DFT results

compound & symmetry & system & functional & remark & result & experiment \\
\hline
chalcopyrite AgGaS2 & I-42d & (110) surface & DD-RSH-CAM, as a correction to r²SCAN+rVV10 & - & ionisation energy by DD-RSH-CAM 6.87 eV; electron affinity by DD-RSH-CAM 3.98 eV & - \\
LiAg24Sr7F48 & Cmm2, No. 35 & - & hybrid DFT (HSE06) & - & energy of formation -1.9 eV/atom & - \\
MnFe2Si3 & Cmmm, No. 65 & - & DFT (r2SCAN) & the magnetic order is undecided & net moment 0.1 μB/atom & - \\
Cs6Ta5NbBrF35 & P1, No. 1 & - & derived from HSE06, and from the study of self-trapping (r²SCAN+rVV10, with the carrier's self-interaction removed) & - & calculated band gap less the depth of the self-trapped hole's level 1.21 eV & - \\
LiZrNbN3 & Cmcm, No. 63 & - & DFT-PBEsol & - & bulk modulus 228 GPa & - \\
GeMoO4 & P2/c, No. 13 & - & r²SCAN+U & - & calculated least direct gap 1.46 eV; calculated band gap with spin-orbit coupling 1.46 eV & - \\
Li5Zn2N3 & R3m, No. 160 & - & DFT (r2SCAN) & - & density 3.47 g/cm³; energy above competing phases 18 meV/atom; cohesive energy 2.96 eV/atom & - \\
ThCoH2 & P63/mmc & - & DFT (r2SCAN) & - & density 9.35 g/cm³; cohesive energy 4.06 eV/atom; states at Fermi level 0.351 per eV per atom & - \\
Sr6Rh & Pnma, No. 62 & - & r²SCAN+D3 & - & volume 47 Å³/atom & - \\
FeTi3TaO10 & C2/m, No. 12 & - & r²SCAN+U & - & volume 12 Å³/atom & - \\
PdAgBi & P63/mmc & - & r²SCAN+rVV10 & - & net moment 0.0 μB/atom & - \\
(0001)-oriented Zr2GeTe2 surface & P-3c1, No. 165 & - & r²SCAN+D4 & - & work function 5.2 eV & - \\
Zn2Sb(BO3)3 & P-3c1, No. 165 & - & r²SCAN+rVV10 & - & energy of formation -2.1 eV/atom & - \\
In4SnSe3S & Pa-3 & - & r²SCAN+rVV10 & - & calculated band gap 1.4 eV & - \\
(0001)-oriented Hf2CBi2 surface & R-3m, No. 166 & - & vdW-DF-cx & - & surface energy 0.2 J/m2 & - \\
Cu7S4 & P1, No. 1 & - & DFT (r2SCAN) & - & volume 16 Å³/atom & Cu7S4 (Pnma): volume 15.48 Å³/atom (diffraction) \\
(10-14)-oriented ordered CaTe0.5Se0.5 surface & R-3m, No. 166 & - & r²SCAN+rVV10 & - & ionization energy 4.7 eV & - \\
Pd8BiS & I4/mmm, No. 139 & - & r²SCAN+rVV10 & - & energy of formation -0.2 eV/atom & - \\
RbNa2BiTe3 & P213 & (110) surface & r²SCAN+rVV10 & - & surface energy 0.3 J/m2 & - \\
Zn29GeTe24S6 & C2 & - & HSEsol & - & volume 26 Å³/atom & - \\
(001)-oriented CaTbGe3 surface & P21/m, No. 11 & - & DFT (r2SCAN) & - & work function 2.4 eV & - \\
Ti16N15 & P4/mmm & - & DFT (r2SCAN) & - & bulk modulus 277 GPa & - \\
Cu29Se16 & P-1 & - & DFT (r2SCAN) & - & density 6.35 g/cm³; energy above competing phases 27 meV/atom; cohesive energy 3.55 eV/atom; states at Fermi level 0.28 per eV per atom & - \\
BeSi4O9 & C2, No. 5 & - & derived from a search for surface states (r²SCAN) & may differ on a face or cut of like energy & share of the crystal's semilocal gap that the face keeps 90 % & - \\